Simulation summary

According to PET-MAD-S 1.6 (machine-learned potential), CdHg<sub>3</sub>S<sub>4</sub> (P3m1, no. 156) has a lowest optical phonon frequency at Γ (imaginary shown as negative) of 18.87 cm-1.

According to PET-OMAD-S (machine-learned potential), CsCl-type CsBr (Pm-3m) (-1.2% biaxial strain in the (110) plane) has an E(ε) − E(0) of 1.096 meV per atom and an avg. in-plane stress (+ = tension) of -0.396 GPa.

According to PBE+D3(BJ), WMoS<sub>3</sub>Se (P3m1, no. 156) (-1.6% equibiaxial strain in (0001)) has an E(ε) − E(0) of 8.453 meV per atom and an avg. in-plane stress (+ = tension) of -4.695 GPa.

At the GFN1-xTB (tight binding) level, CSi<sub>2</sub>N<sub>4</sub> (P2<sub>1</sub>/m, no. 11) (uniaxially strained by -1% along [010]) shows an atomic volume of 9.3 Å³/atom.

At the HSE06@PBE level, Na2SeO (P-6m2) shows a calculated energy band gap of 1.33 eV.

According to PBE, LuAlO<sub>3</sub> (R3m, no. 160) (-3% equibiaxial strain in (0001)) has an E(ε) − E(0) of 17.59 meV per atom and an avg. in-plane stress (+ = tension) of -8.370 GPa.

At the PBE level, ScInN<sub>2</sub> (R-3m, no. 166) (remark: without LO-TO splitting) shows a highest phonon wavenumber at q = 0 (without LO–TO splitting) of 563 cm-1.

According to r2SCANh, Cd4HgTe5 (R3m) (+1.6% biaxial strain in the (0001) plane) has a calculated smallest direct gap of 0.913 eV. Measurements on unstrained Cd4HgTe5 (alloy, F-43m) find a band gap of 1.05 eV (300 K, optical transmission).

At the r2SCAN+rVV10 level, Mo<sub>2</sub>S<sub>3</sub>Se (P3m1, no. 156) shows an atomic volume of 18.7 Å³/atom.

According to SevenNet-0 (machine-learned potential), Sr<sub>2</sub>ZrNbO<sub>6</sub> (C2/m, no. 12) has a lowest optical phonon frequency at Γ (imaginary shown as negative) of 64.70 cm-1.

At the LAK level, TaZrN (P4/nmm, no. 129) shows a calculated energy band gap of 0.00 eV.

According to vdW-DF-cx, HfZrN (Cmmm) (on the lattice of HfTiN) has a DOS within ~0.2 eV of E<sub>F</sub> of 0.468 states/eV per atom.